formula  space group  functional  result  measured
full-Heusler MnNi2Sn  -  LAK  lattice constant a 6.135 Å  a = 6.048 Å (L2_1 (Heusler))
F5Mo  C2/m, monoclinic  rVV10  lattice constant a 9.493 Å; lattice constant b 14.267 Å; lattice constant c 5.028 Å; cell angle β 98.13 degrees  a = 9.472, b = 14.12, c = 5.086 Å (single crystal, 100 K, single-crystal XRD, on the paper's own axes)